Simulation summary

Crystal, Symmetry, System, Functional, Remark, Result, lab value
iridium (Ir), -, "uniaxial strain ∥ [111]: -2.25%, transverse dimensions constant", MGGAC, -, density of electronic states g(E) within roughly 0.2 eV on either side of the Fermi level 0.864 states/eV per atom; avg. Fermi velocity vF 8.161 10⁵ m/s; ħω_p (directional average) 10.80 eV; intraband plasma energy for polarisation parallel to the basal plane 10.79 eV; c-axis unscreened plasma energy 10.84 eV; direction-averaged ρλ 3.747 10⁻¹⁶ Ω m², "Ir (Fm-3m): product of resistivity and mean free path = 3.8 10⁻¹⁶ Ω m² (film, 295 K, by Fuchs' model, Fuchs-Sondheimer fit of resistivity against thickness)"
LaY2In, P4/mmm, -, rev-vdW-DF2, -, density of electronic states g(E) within roughly 0.2 eV on either side of the Fermi level 1.003 states/eV per atom; avg. Fermi velocity vF 2.908 10⁵ m/s, -
Y2Zn2Al4SiGe, Amm2, -, PBEsol+SOC, -, density of electronic states g(E) within roughly 0.2 eV on either side of the Fermi level 0.478 states/eV per atom, -
SrMg2PtGa, I4mm, -, MS2, -, density of electronic states g(E) within roughly 0.2 eV on either side of the Fermi level 0.519 states/eV per atom, -
hcp In, P63/mmc, -, PBEsol, -, density of electronic states g(E) within roughly 0.2 eV on either side of the Fermi level 0.476 states/eV per atom; ħω_p (directional average) 10.13 eV; intraband plasma energy for polarisation parallel to the basal plane 9.741 eV; c-axis unscreened plasma energy 10.88 eV; direction-averaged ρλ 7.167 10⁻¹⁶ Ω m²; resistivity–mean free path product in the basal plane 7.739 10⁻¹⁶ Ω m², In (I4/mmm): plasma energy = 10.9 eV (unrestricted Drude plus two-Lorentz fit)
ZrIr, Cmcm, -, HSE06, -, density of electronic states g(E) within roughly 0.2 eV on either side of the Fermi level 0.507 states/eV per atom, -
YAu2Al2, I4/mmm, -, MS-B86bl, -, density of electronic states g(E) within roughly 0.2 eV on either side of the Fermi level 0.472 states/eV per atom, -
PtGeSi, Imm2, -, LDA, -, density of electronic states g(E) within roughly 0.2 eV on either side of the Fermi level 0.423 states/eV per atom; avg. Fermi velocity vF 8.358 10⁵ m/s, -
GeTe3, P4/mmm, -, r2SCAN, "doubtful: the k-mesh, or the interpolation on it, may be too coarse", density of electronic states g(E) within roughly 0.2 eV on either side of the Fermi level 0.364 states/eV per atom; avg. Fermi velocity vF 12.02 10⁵ m/s, -
TaAgPtNi, I-4m2, -, LDA, -, density of electronic states g(E) within roughly 0.2 eV on either side of the Fermi level 0.815 states/eV per atom; avg. Fermi velocity vF 2.510 10⁵ m/s, -
Mo2TiSe6, C2/m, -, MS-B86bl, doubtful, density of electronic states g(E) within roughly 0.2 eV on either side of the Fermi level 0.262 states/eV per atom, -
Ru2Si, P-62m, constrained to the Pd2Si lattice, mBEEF, -, density of electronic states g(E) within roughly 0.2 eV on either side of the Fermi level 0.724 states/eV per atom; spin polarization near EF -33.38 %; largest local magnetic moment (spin contribution) 0.742 μ_B, -